Simulation summary

1. MnFeGe [Pmmn]: PBEsol+SOC DOS within ~0.2 eV of EF 0.594 states/eV per atom, maximum local spin moment 2.716 Bohr magnetons, maximum absolute site-resolved orbital moment m_orb 0.059 Bohr magnetons
2. Fe1 Rh2 Se4 [No. 2]: PBEsol DOS within ~0.4 eV of EF 0.631 states/eV per atom, maximum local spin moment 1.460 Bohr magnetons
3. Ir1 Mg3 O6 [No. 148]: PBEsol ΔEf -1.93 eV atom⁻¹
4. Se2 Sn1 Zn1, isolated sheet, +2.4% equibiaxial in-plane strain: HSE06@PBE computed direct gap Eg,dir 1.921 eV
5. B1 F15 O3 Te3 [No. 176], (0001) in-plane biaxial strain of +1.5%: TPSSh computed direct gap Eg,dir 5.800 eV
6. Ca1 P1 Pd1 [No. 194], in the unit cell of SrPdP: WC DOS within ~0.2 eV of EF 0.527 states/eV per atom
7. Mo1 Re1 Te4 [No. 187], pressurized to 6 GPa: LDA computed energy gap 0.00 eV
8. Pd2 Rh3 [No. 166]: r2SCAN computed energy gap 0.00 eV
9. Ga1 S1 Se1 Tl1 [No. 186]: r2SCAN+rVV10 computed energy gap 0.52 eV
10. Al1 In2 P3 [No. 44], in the unit cell of In₂AlAs₃: PBEsol lowest ω_opt(Γ) (< 0 if imaginary) 69.68 cm^-1
11. B1 Cd1 Cl2 Cs1 O3 Zn1 [No. 146], pressurized to 1 GPa: PET-OMat-S+D3(BJ) (machine-learned potential) average volume per atom 23.9 Å^3/atom
12. GeSb6S10 [R-3m], +1.5% biaxial strain in the (0001) plane: rev-vdW-DF2 strain energy per atom 3.384 meV atom⁻¹, mean in-plane stress σ∥ (positive = tensile) 1.542 GPa
13. Ti2Co3Al [Cmmm]: MACE-MPA-0 (machine-learned potential) (remark: without LO-TO splitting) highest phonon wavenumber at q = 0 (without LO–TO splitting) 329 cm^-1
14. Al3 Ni1 Ti1 [No. 156], in the unit cell of TiAgAl₃: PBEsol reflectivity R(λ = 589 nm) 41.86 %, index of refraction at 589 nm 3.264, imaginary part of the refractive index at 589 nm 2.068, index of refraction at 193 nm 0.793, imaginary part of the refractive index at 193 nm 2.366
15. Lu3 Ni2 Pd1 [No. 123]: PBEsol+DMFT largest lasting magnetic moment of any d shell in the paramagnetic regime 0.081 Bohr magnetons, instantaneous d-shell moment (maximum over sites) 1.009 Bohr magnetons, QP mass enhancement 1.137
16. MnCr2PbSe6 [R3]: MACE-MPA-0 (machine-learned potential) GH 21.07 GPa, VRH-averaged elastic modulus E 55.80 GPa, elastic modulus C11 87.15 GPa, elastic modulus C12 43.11 GPa, elastic modulus C13 39.49 GPa, elastic modulus C33 64.07 GPa
17. TeSbCl [P3m1]: rev-vdW-DF2 ΔEf -0.54 eV atom⁻¹
18. LiZn2AlSe4 [I-4], on the lattice of LiCd2AlSe4: HSE06 avg. NN distance rNN 2.512 angstrom, average nearest-neighbor distance at the 4-coordinate Zn site 2.562 angstrom
19. Mg4 Rb1 Sb3 [No. 123], -1% axial strain in the [001] direction: r2SCAN+D4 average volume per atom 30.6 Å^3/atom
20. WC-type NbN [No. 187], +2.25% shear, axes [11̄00] and [0001]: rMS-RPBEl computed energy gap 0.00 eV; vs measured: unstrained NbN (Fm-3m): band gap = 0 eV (a metal, no gap)
21. Cr1 W1 Zr10 [No. 2]: r2SCAN (remark: doubtful: the result may have an error that comes from the set-up or the analysis) first-shell Zr bond distance (max.) 3.714 angstrom
22. Ge1 Se1 [No. 221]: HSE06 average volume per atom 20.2 Å^3/atom; vs measured: Ge1 Se1 (Pnma): volume = 22.57 Å³/atom (diffraction)
23. Al2 Ga1 La2 Sb1 [No. 187]: PET-MAD-S 1.6 (machine-learned potential) GH 32.33 GPa, VRH-averaged elastic modulus E 83.56 GPa, elastic modulus C11 112.6 GPa, elastic modulus C12 55.73 GPa, elastic modulus C13 45.50 GPa, elastic modulus C33 91.03 GPa
24. Ba2 Bi1 K2 Sb1 [No. 99]: PBEsol electron band mass 0.23 m_0